Computed values

formula; symmetry; case; observed; theory; result
rhombohedral perovskite CsGeBr3; -; structure from r2SCAN with the rVV10 vdW correction; -; CAM-B3LYP; calculated electronic band gap 4.06 eV
AlTi4N3; P63/mmc; -; bulk modulus 216 GPa (powder, synchrotron X-ray diffraction in a diamond anvil cell to 55 GPa); PBEsol, Reuss's bound at 300 K, on the crystal relaxed again in that; bulk elastic modulus 202 GPa
tetragonal Na3SbS4; P-421c; -; -; vdW-DF2; calculated minimum direct energy gap 1.58 eV
huntite-type GdFe3B4O12; -; -; a = 9.52, c = 7.544 Å (297 K, diffraction); DFT-PBE; a 9.639 Å
hexagonal LiIO3; P63; with r2SCAN cell and atomic positions; band gap 4.37 eV (room-temperature experimental gap); G0W0@r²SCAN; calculated electronic band gap 6.27 eV
orthorhombic Pb4V2O21Se6; Fdd2; -; a = 12.215, b = 25.029 Å (single crystal, 296 K, single-crystal X-ray diffraction, on the paper's own axes); vdW-DF-cx; "a 12.269 Å; lattice constant b 24.658 Å; c lattice constant 12.941 Å"
monoclinic ZrCl4; P2/c; -; volume 27.82 Å³/atom (diffraction); r²SCAN-L; volume per atom 28.6 Å^3/atom
euclase (BeAlSiO5H); -; -; formation enthalpy -2533 kJ/mol (euclase, 298 K); vdW-DF-cx; heat of formation -2.66 eV/atom